formula; symmetry; functional; net magnetization [Bohr magnetons per atom]; experiment
L12 MnPt3; Pm-3m, #221; LDA; 1.02; net moment 1.01 μB/atom (give or take 0.08, on a bulk sample)